| Compound | Space group | expt. | Functional | Result |
|---|---|---|---|---|
| KCaPd2H6 | Fm-3m | - | r2SCAN | density ρ 4.77 g/cc; decomposition energy (negative if stable) 8 meV/atom; cohesion energy 2.93 eV atom⁻¹; electronic density of states at the Fermi level N(E_F) 0.15 per eV per atom |
| luzonite (Cu₃AsS₄) | - | Cu3AsS4 (Pmn21): volume 18.37 Å³/atom (diffraction) | HSE06 | mean atomic volume 18.5 A^3/atom |
| β-silver tetraiodomercurate | - | density 6.02 g/cm³ | r2SCAN | density ρ 5.74 g/cc; decomposition energy (negative if stable) -4 meV/atom; cohesion energy 1.94 eV atom⁻¹ |
| Lu₇Sc₅O₁₈ | Pm, No. 6 | - | HSE06 | computed electronic band gap 5.37 eV |
| Cs3RbO2 | R3m | - | HSE06 | total magnetic moment per atom 0.00 μ_B/atom |
| Pa₂CuGa₆ | Fm-3m, No. 225 | - | r2SCAN | bulk elastic modulus 100 GPa |
| Rb2Ca9Se9 | P4/nmm | - | r2SCAN | computed electronic band gap 0.00 eV |
| AgNbMoO₆ | Pnma, No. 62 | - | r2SCAN+rVV10 | bulk elastic modulus 53 GPa |
| KLuMn₂Te₄ | Cm, No. 8 | - | r2SCAN | enthalpy of formation -1.03 eV atom⁻¹ |
| Rb₂Ac₂SeS₃ | Pm, No. 6 | - | r2SCAN+rVV10 | enthalpy of formation -2.16 eV atom⁻¹ |
| Cs₆Na₂Te | Fm-3m, No. 225 | - | PBE | enthalpy of formation -0.29 eV atom⁻¹ |
| YbIrSb | Pnma, No. 62 | - | r2SCAN | enthalpy of formation -0.87 eV atom⁻¹ |